{"formula": "ZrNbSi₂As₂", "sg": "#99", "xc": "PET-OMAD-S (machine-learned potential)", "formation energy [eV atom⁻¹]": -0.77}
{"formula": "γ-GaSe", "case": "at 4.5 GPa", "xc": "r²SCAN+D3(BJ)", "average volume per atom [Å^3/atom]": 22.1, "experiment": "GaSe (P63/mmc) at ambient pressure: volume 24.13 Å³/atom (diffraction)"}
{"formula": "Cu₂ZnPbS₂Se₂", "sg": "#1", "xc": "PET-OMat-S (machine-learned potential)", "frequency of the lowest Γ-point optical mode (negative values denote imaginary frequencies) [cm^-1]": 64.59}
{"formula": "InCuBi₂O₂S₂", "sg": "#115", "xc": "r²SCAN+D3(BJ)", "electronic density of states near the Fermi level (within about 0.2 eV) [states/eV per atom]": 0.219}
{"formula": "Sn₃Bi₂Se₃Te₃", "sg": "#12", "case": "+1% biaxial strain in the (010) plane", "xc": "PBEsol", "theoretical E_gap [eV]": 0.00}
{"formula": "CdPt5Pd2", "sg": "I4/mmm", "xc": "PBEsol", "average volume per atom [Å^3/atom]": 15.2}
{"formula": "LuHOSe", "sg": "#11", "xc": "HSE06", "theoretical E_gap [eV]": 3.18}
{"formula": "In5AsSb4", "sg": "R3m", "case": "+1.5% biaxial strain in the (0001) plane", "xc": "optB88-vdW", "average volume per atom [Å^3/atom]": 36.0}
{"formula": "Pd₅Al", "sg": "#59", "xc": "r²SCAN", "lattice parameter along the a axis [Å]": 3.874, "length of lattice vector b [Å]": 8.234, "c [Å]": 5.504, "ρ [g/cm3]": 10.58, "average nearest-neighbor distance [Å]": 2.705}
{"formula": "orthorhombic BeSiN₂", "case": "-2.4% uniaxial strain along [010]", "xc": "PBEsol", "static dielectric constant κ": 8.6}
{"formula": "BaCu₂TiS₄", "sg": "#23", "xc": "N12", "theoretical lowest direct band-gap energy E_dir [eV]": 0.733}
{"formula": "C₂₀H₄₆N₂O₂Zn₂", "sg": "#2", "xc": "SevenNet-l3i5+D3(BJ) (machine-learned potential)", "average volume per atom [Å^3/atom]": 8.0, "experiment": "volume 8.55 Å³/atom (100 K, diffraction)"}
{"formula": "HfTiSi₂O₈", "sg": "#119", "xc": "LAK", "average volume per atom [Å^3/atom]": 10.4}
{"formula": "RuP4", "sg": "C2221", "xc": "PBEsol", "average volume per atom [Å^3/atom]": 15.2, "experiment": "RuP4 (P-1): volume 15.44 Å³/atom (diffraction)"}
{"formula": "Bi₂O₂Se", "sg": "#139", "case": "-0.75% uniaxial strain along [100]", "xc": "HSE06", "average volume per atom [Å^3/atom]": 18.3, "experiment": "unstrained Bi2O2Se (I4/mmm): volume 18.49 Å³/atom (diffraction)"}
{"formula": "Ga₄NP₂As", "sg": "#156", "case": "P3m1 order with 30% unlike pairs", "xc": "GFN1-xTB (tight binding)", "energy difference ΔE with respect to the P3m1 arrangement having 20% dissimilar-atom pairs [meV/atom]": 2.189}
{"formula": "Bi₃O₄Cl", "sg": "#123", "case": "on the lattice of Bi3O4Br", "xc": "DD-RSH-CAM", "theoretical E_gap [eV]": 2.63, "experiment": "Bi3O4Cl (C2/c): optical gap 2.79 eV (at an unstated temperature, on a powder)"}
{"formula": "Ti2WMoS8", "sg": "Imm2", "xc": "MACE-MPA-0 (machine-learned potential)", "remark": "doubtful: it includes the strain energy of another functional's geometry", "formation energy [eV atom⁻¹]": -0.94}
{"formula": "Cu2SO3", "sg": "P21/c", "case": "+1.6% biaxial strain in the (010) plane", "xc": "r²SCAN-L", "effective mass of electrons [m0]": 2.02}
{"formula": "Ti₂Pt₂InSb", "sg": "#122", "case": "-1.2% biaxial strain in the (001) plane", "xc": "HSE06", "lattice parameter along the a axis [Å]": 6.085, "c [Å]": 12.53, "ρ [g/cm3]": 10.34, "average nearest-neighbor distance [Å]": 2.649, "minimum distance from Ti to its nearest neighbors [Å]": 2.650, "distance from titanium to the furthest atom in its first coordination sphere [Å]": 3.200}
{"formula": "Ba₂MgUO₆", "sg": "#225", "case": "+3% biaxial strain in the (111) plane, other dimensions held", "xc": "PBEsol", "frequency of the lowest Γ-point optical mode (negative values denote imaginary frequencies) [cm^-1]": -79.16, "⟨ε∞⟩": 4.349, "long-wavelength index of refraction (isotropic average)": 2.086, "ne − no": -0.007}
{"formula": "Fe₅Pt₄Ni₄", "sg": "#87", "case": "at 4 GPa", "xc": "EAM (force field)", "average volume per atom [Å^3/atom]": 11.6}
{"formula": "Na₂ZnSnTe₄", "sg": "#82", "xc": "PET-OMat-S (machine-learned potential)", "average volume per atom [Å^3/atom]": 37.3}
{"formula": "Au2TaSe", "sg": "R-3m", "xc": "PBEsol", "formation energy [eV atom⁻¹]": 0.27}
{"formula": "SiH₈", "sg": "#119", "case": "at 2 GPa", "xc": "LDA", "frequency of the lowest Γ-point optical mode (negative values denote imaginary frequencies) [cm^-1]": 107.6}
{"formula": "NaScSe₂", "sg": "#156", "case": "on the lattice of CuScSe2", "xc": "LDA", "theoretical lowest direct band-gap energy E_dir [eV]": 1.920}
{"formula": "TiNb3SSe7", "sg": "Pm", "xc": "rev-vdW-DF2", "average volume per atom [Å^3/atom]": 21.7}
{"formula": "Li₄SrAs₂", "sg": "#166", "xc": "r²SCAN", "harmonic mean of the directional hole effective masses [m0]": 0.395}
{"formula": "TaTe₂", "sg": "#205", "xc": "r²SCAN+rVV10", "electronic density of states near the Fermi level (within about 0.4 eV) [states/eV per atom]": 1.144, "relative energy vs. the P63/mmc polymorph [meV/atom]": 398.4}
{"formula": "MgCdB4", "sg": "Pmma", "xc": "r²SCAN+D4", "electronic density of states near the Fermi level (within about 0.4 eV) [states/eV per atom]": 0.215}
{"formula": "tetragonal U₃Si", "xc": "HSE06", "average volume per atom [Å^3/atom]": 18.6, "experiment": "volume 19.77 Å³/atom (diffraction)"}
{"formula": "Li₂AgAsI₆", "sg": "#148", "case": "at 6 GPa", "xc": "HSE06", "effective mass of electrons [m0]": 0.37}